Calculated properties

We ran PBE on a 2D slab of orthorhombic germanium monosulfide (3L) (remark: doubtful) and found that its directionally averaged hole effective mass (harmonic mean) is 2.066 m0.
When the (001) facet of W₂Mo [Fmmm] (slab thickness = 6.7 Å) is calculated with PBEsol, the density of states N(E) averaged over approximately EF ± 0.2 eV is 0.896 states/eV per atom.
We ran r²SCAN+SOC on a Se atom occupying a N lattice site (site 4 of 6) in HfZr₄TiN₆ [Cm] (16.7% Se doping) and found that its density of states N(E) averaged over approximately EF ± 0.4 eV is 0.372 states/eV per atom.
When rock-salt magnesium sulfide is calculated with HSE06@PBE, the calculated direct band gap is 4.744 eV.
We ran PBE on B1 strontium oxide and found that its atomic volume is 18 Å3/atom. In experiments on SrO (Fm-3m), the volume is 17.18 Å³/atom (diffraction).
We ran PBEsol on AuCuSb2 [P-3m1] and found that its density of states N(E) averaged over approximately EF ± 0.2 eV is 0.419 states/eV per atom and its mean magnitude of the group velocity on the Fermi surface is 8.138 10⁵ m/s.
We ran LDA on a (101̄0) slab of SnCu (thickness ≈ 11 Å, Pd substituted for the outermost Sn) and found that its mean nearest-neighbour (NN) spacing is 2.456 angstrom, its thickness between the outermost atoms is 7.436 angstrom and its nearest-neighbor distance between a substituted site and the rest of the film is 2.533 angstrom.
We ran PBE+D3(BJ) on In₂Ga₂SSe₃ [P3m1] and found that its unit cell dimension a is 3.856 angstrom and its unit cell dimension c is 16.27 angstrom.